DFT results

Compound, Symmetry, Case, Theory, Remark, Result, lab value
rhombohedral Bi2Te3, R-3m, +0.8% uniaxial strain along [0001], HSE06+D3, -, "computed smallest direct gap 0.874 eV; directional harmonic mean hole mass ⟨1/m_h*⟩⁻¹ 0.189 m_e; energy relative to the unstrained structure 0.225 meV per atom; σ (uniaxial, tension positive) 0.217 GPa", "unstrained Bi2Te3 (R-3m): smallest direct gap = 0.18 eV, hole mass = 0.21 m_e (300 K)"
C15H7Cl2N4O2, P21/c, at 2 GPa, rVV10, -, computed smallest direct gap 0.253 eV, -
pyrite-type MgSe2, Pa-3, -, r2SCAN meta-GGA, -, computed smallest direct gap 2.144 eV, -
PtSn2S6, C2/m, -1% biaxial strain in the (001) plane, DD-r2SCANH, -, computed smallest direct gap 2.509 eV, -
AuCl3, P21/c, -, GW (G0W0 from r2SCAN), -, computed smallest direct gap 3.268 eV; optical transition energy (median) 7.774 eV, -
KAgZn2F6, P4/mmm, -, PBE0, -, computed smallest direct gap 5.707 eV, -
Zn2Pb3S2Te3, Imm2, -, PBE0, -, computed smallest direct gap 1.632 eV, -
Ag3PSe4, Pmn2_1, -0.8% biaxial strain in the (100) plane, DFT (PBEsol), -, computed smallest direct gap 0.511 eV, -
HfSi2O6, C222, at 20 GPa, DFT (PBEsol), -, computed smallest direct gap 2.530 eV, -
Mg7Se5Te2, R3m, -, HSE06 hybrid DFT, -, computed smallest direct gap 2.446 eV, -
RbSeO4, P-1, -, HSE06 hybrid DFT, -, computed smallest direct gap 5.441 eV, -
Ga2CdO4 spinel, -, at 4 GPa, evGW@r2SCAN, -, computed smallest direct gap 4.237 eV, "Ga2CdO4 (Fd-3m) at ambient pressure: band gap = 3.5 eV (powder, diffuse reflectance)"
C34H54S2, P-1, -, r2SCAN+D3(BJ), doubtful: the cell isn't fully relaxed, computed smallest direct gap 2.857 eV, -
Rb2CdGeTe4, I-42m, -, HSE06 hybrid DFT, -, computed smallest direct gap 1.734 eV; directional harmonic mean hole mass ⟨1/m_h*⟩⁻¹ 0.753 m_e, -
Ag5CuAs2S8, C2, -, MS-PBEl, -, computed smallest direct gap 0.675 eV, -
InGa4P2As3, Imm2, "-4.5% biaxial strain in the (001) plane, other dimensions held", TASK, -, computed smallest direct gap 2.020 eV, -
Ga2Al2NP3, P3m1, "+3% uniaxial strain along [0001], other dimensions held", mTASK, -, computed smallest direct gap 1.325 eV, -
SnLi2O3, Cmc2_1, -, DFT-LDA, -, computed smallest direct gap 2.209 eV, -
POF, P21, +2.4% uniaxial strain along [001], revM06, -, computed smallest direct gap 7.411 eV, -
Ca2CdPBi, Cmc21, -0.75% uniaxial strain along [100], DFT-LDA, doubtful: the gap is so narrow that the bands may be crossed or inverted, computed smallest direct gap 0.152 eV, -
CuBiBaS2Se, Cmcm, -, HSE06 hybrid DFT, -, computed smallest direct gap 2.239 eV, -
CSe2, Pbcn, -, PBEsol+D3, -, computed smallest direct gap 2.495 eV, -
BaAg2SnSe3Te, P1, -, ωB97X, -, computed smallest direct gap 5.230 eV; optical transition energy (median) 9.825 eV, -
CuLaO2, P6_3/mmc, -, DD-RSH-CAM, -, computed smallest direct gap 4.805 eV; optical transition energy (median) 9.435 eV, -